DFT (PBEsol) run on MoP (P-6m2) finished: volume = 14.1 Å³ per atom [experimental value: volume 14.35 Å³/atom (diffraction)]
DFT (PBE) run on HgSb3 (Pm-3m) finished: volume = 27.3 Å³ per atom
rigid-ion Morse (force field) run on Ti2ZrGeO8 (No. 3) finished: volume = 11.8 Å³ per atom
SevenNet-l3i5 (machine-learned potential) run on beta-Li2SO4 (No. 14), -2% strain applied along the [010] axis finished: volume = 12.2 Å³ per atom [experimental value: unstrained Li2SO4 (P21/c): volume 11.70 Å³/atom (diffraction)]
AM05 run on AlGaInP3 (No. 156), biaxially strained by +1% in the (0001) plane finished: volume = 22.3 Å³ per atom
optB88-vdW run on GaScSb2 (No. 156) finished: volume = 32.9 Å³ per atom
Stillinger-Weber (force field) run on Cd3HgSTe3 (R3m) finished: volume = 31.5 Å³ per atom
DFT (PBEsol) run on ZrOS (No. 115), at a pressure of 10 GPa finished: volume = 15.3 Å³ per atom [experimental value: ZrOS (P213) at ambient pressure: volume 15.40 Å³/atom (diffraction)]
DFT (PBE) run on cubic BaF2 (Fm-3m) (remark: doubtful) finished: volume = 20.2 Å³ per atom [experimental value: volume 19.86 Å³/atom (diffraction)]
PET-OMat-S (machine-learned potential) run on Ga2AlSbAs2 (Cm) finished: volume = 25.7 Å³ per atom
PET-OMAD-S (machine-learned potential) run on Ga2Al3BP6 (P3m1) finished: volume = 18.8 Å³ per atom
PET-MAD-S 1.6+D3(BJ) (machine-learned potential) run on Se (P3121), +2% biaxial strain in the (0001) plane (remark: doubtful: it relaxed to a cell whose proportions differ from the given one's by over 8%) finished: volume = 28.6 Å³ per atom [experimental value: unstrained Se (P3121): volume 27.26 Å³/atom (diffraction)]
PBE+D3(BJ) run on ReSnS3Se (No. 156) finished: volume = 20.2 Å³ per atom
PET-MAD-S 1.6 (machine-learned potential) run on GaAlAsSb (P3m1) finished: volume = 26.1 Å³ per atom
DFT (PBE) run on SnSiO4 (No. 4) finished: volume = 18.7 Å³ per atom
DFT-LDA run on 3R-WS2 (No. 160) finished: volume = 16.9 Å³ per atom [experimental value: volume 17.74 Å³/atom (diffraction)]
MACE-MPA-0 (machine-learned potential) run on rutile HfO2 (No. 136), biaxially strained by +3.6% in the (001) plane finished: volume = 13.4 Å³ per atom [experimental value: unstrained HfO2 (P21/c): volume 11.53 Å³/atom (diffraction)]
MACE-MPA-0 (machine-learned potential) run on NbTa2HfO8 (No. 44), biaxially strained by +0.8% in the (100) plane finished: volume = 12.4 Å³ per atom
PET-MAD-S 1.6 (machine-learned potential) run on Ge5SiN8 (No. 216), +1.5% strain applied along the [001] axis finished: volume = 9.6 Å³ per atom
PET-MAD-S 1.6 (machine-learned potential) run on TiHfGe2 (No. 51) finished: volume = 17.2 Å³ per atom
PET-OMat-S (machine-learned potential) run on Nb2Pd3S8 (No. 55) finished: volume = 21.6 Å³ per atom
DFT-LDA run on BaSrTi2O6 (P4/mmm) finished: volume = 11.9 Å³ per atom
DFT (PBEsol) run on Pb2Cs2Cl5Br (No. 65) finished: volume = 36.5 Å³ per atom
PET-MAD-S 1.6+D3(BJ) (machine-learned potential) run on AlGa4Sb5 (No. 82) finished: volume = 28.6 Å³ per atom